Calculated properties

Calculations on Ba$_{2}$GaTaO$_{6}$ in Fm-3m, no. 225 with HSE06@PBE yield a calculated minimum vertical band gap of 5.802 eV.

Calculations on KPH in P1 (+3% uniaxial strain along [100], other dimensions held) with CAM-B3LYP yield a calculated minimum vertical band gap of 5.634 eV.

Calculations on RuO4 in C2/c with PBEsol0 yield a calculated minimum vertical band gap of 4.292 eV and a median ħω of optical transitions of 7.149 eV.

Calculations on SnPSe in Pnna, no. 52 (-2% (001) biaxial strain) with HSE06 yield a calculated minimum vertical band gap of 2.305 eV.

With DD-r²SCANH, we obtain for Sr2MgO2I2 in C2/m a calculated minimum vertical band gap of 5.608 eV.

Calculations on MoH$_{3}$F$_{3}$ in R3m, no. 160 with evGW0@r²SCAN yield a calculated minimum vertical band gap of 5.814 eV.

Calculations on FrKLuAgCl$_{6}$ in F-43m, no. 216 with WC yield a calculated minimum vertical band gap of 3.739 eV.

Calculations on ZrPt$_{2}$S$_{2}$Se$_{4}$ in P-3m1, no. 164 with HSE06+D3(BJ) yield a calculated minimum vertical band gap of 0.843 eV.

Calculations on Li$_{6}$TaBiO$_{8}$ in Fmm2, no. 42 (-3% [010] uniaxial strain) with HSE06 yield a calculated minimum vertical band gap of 3.953 eV, an E$_{strain}$ of 4.260 meV per atom and a σ (uniaxial, tension positive) of -4.779 GPa.

Calculations on rhombohedral lanthanum gallate in R-3c, no. 167 (at 4.5 GPa) with HSE06 yield a calculated minimum vertical band gap of 5.907 eV. In the lab, LaGaO3 (Pnma) at ambient pressure shows a band gap of 4.4 eV.

Calculations on C$_{8}$Br$_{8}$O$_{2}$Te$_{2}$ in P-1, no. 2 with rVV10 yield a calculated minimum vertical band gap of 0.647 eV.

Calculations on tellurantimony (antimony tritelluride) with HSE06+D3 yield a calculated minimum vertical band gap of 0.381 eV.